RuRh5 [Cmmm]
functional: MACE-MPA-0 (machine-learned potential)
atomic volume: 14.1 Å³/atom

BaCaAu2 [P4/mmm]
functional: PET-OMat-S (machine-learned potential)
bulk modulus B0: 39 GPa

Mn2FeAl3 [P4/mmm]
functional: MACE-MPA-0 (machine-learned potential)
lowest zone-center optical phonon frequency (negative if imaginary): 140.7 cm⁻¹

AlScN2 [C2/m]
functional: DFT-PBEsol
E_f: -1.58 eV atom⁻¹

TeSe2 [R-3m]
functional: DFT-r2SCAN
remark: doubtful: it includes the strain energy of another functional's geometry
E_f: 0.01 eV atom⁻¹

LaAgIn3 [I4mm]
functional: DFT-PBEsol
single-crystal elastic constant C33: 108.5 GPa
single-crystal elastic constant C44: 33.86 GPa
free-carrier plasma energy averaged over all directions: 3.492 eV
free-carrier plasma energy in the ab plane: 4.054 eV
ωp ∥ c: 1.927 eV
orientationally averaged ρλ figure of merit: 31.01 10⁻¹⁶ Ω m²

BiP3S6 [P21/m]
functional: MS1
remark: doubtful: it includes the strain energy of another functional's geometry
E_f: 0.03 eV atom⁻¹

silver copper sulfide [P63/mmc]
functional: DFT-PBEsol
atomic volume: 15.7 Å³/atom
experiment: AgCuS (Pmc21): volume = 17.63 Å³/atom (120 K, diffraction)